DFT results

Task: estimate the r2SCAN result for TiMoCo2 in Cmmm, orthorhombic.
Answer: E_f 0.02 eV/atom

Q: What does r2SCAN give for potassium lutetium sulfide (KLuS2) in R-3m, rhombohedral?
A: The E_f is -2.15 eV/atom.

Q: What does r2SCAN give for Ti2NbB2 in P4/mbm, tetragonal?
A: The E_f is -0.61 eV/atom.

Task: estimate the LDA result for CoPdNi4 in Cmmm, orthorhombic (remark: doubtful: it includes the strain energy of another functional's geometry).
Answer: E_f 0.09 eV/atom

Q: What does HSE06 give for BaSr2As2 in P-3m1, trigonal?
A: The E_f is -1.27 eV/atom.

Q: What does r²SCAN+D3(BJ)-ATM give for Cs2RbTlCl4 in I4/mmm, tetragonal?
A: The E_f is -2.00 eV/atom.

Q: What does LDA give for Td-WSe2 in Pmn21?
A: The E_f is -0.49 eV/atom.
In experiments on WSe2 (P63/mmc), the formation enthalpy is -190 kJ/mol (at 298 K).

Q: What does TM give for CrGa2Te4 in P-3m1, trigonal (remark: doubtful: it includes the strain energy of another functional's geometry)?
A: The E_f is -0.23 eV/atom.

Q: What does PET-OMat-S (machine-learned potential) give for Cs2AuInH6 in Cm, monoclinic?
A: The E_f is -0.16 eV/atom.

Q: What does PBEsol give for Ca3AgAl3Sn2 in P-62m?
A: The E_f is -0.49 eV/atom.

Task: estimate the HSE06 result for CaMgS2 in P4/mmm, tetragonal (remark: doubtful: it includes the strain energy of another functional's geometry).
Answer: E_f -1.85 eV/atom

Q: What does OFR2 give for BaLaCuO4 in I4mm, tetragonal?
A: The E_f is -2.35 eV/atom.

Q: What does PBEsol give for VNbC2 in R-3m, rhombohedral?
A: The E_f is -0.54 eV/atom.

Task: estimate the SevenNet-l3i5 (machine-learned potential) result for BaLaGa2O6 in Fm-3m, cubic.
Answer: E_f -2.26 eV/atom

Q: What does AM05 give for Ag4SnIn in P4/mmm?
A: The E_f is -0.03 eV/atom.

Q: What does r²SCAN+D3(BJ) give for BaSnO2 in Pmmn (remark: doubtful: it includes the strain energy of another functional's geometry)?
A: The E_f is -2.16 eV/atom.

Q: What does AM05 give for KRbRuO2Cl4 in I-4m2?
A: The E_f is -1.34 eV/atom.

Q: What does LDA give for Sn2C3Si3 in R3m, rhombohedral (remark: doubtful: it includes the strain energy of another functional's geometry)?
A: The E_f is 1.17 eV/atom.

Task: estimate the PET-OMAD-S (machine-learned potential) result for NbCd3 in Pm-3m.
Answer: E_f 0.10 eV/atom

Q: What does PBEsol give for Y3MoRu4 in P4/mmm, tetragonal?
A: The E_f is -0.11 eV/atom.

Q: What does PBEsol give for PdPtSi in F-43m?
A: The E_f is -0.72 eV/atom.

Q: What does r2SCAN give for Sn3Ge4C3 in Cm, monoclinic?
A: The E_f is 0.56 eV/atom.

Q: What does rVV10 give for ZrTaSe2Te2 in P3m1?
A: The E_f is -0.75 eV/atom.

Q: What does TM give for Nb3TiC2Sn2 in P3m1, trigonal?
A: The E_f is -0.67 eV/atom.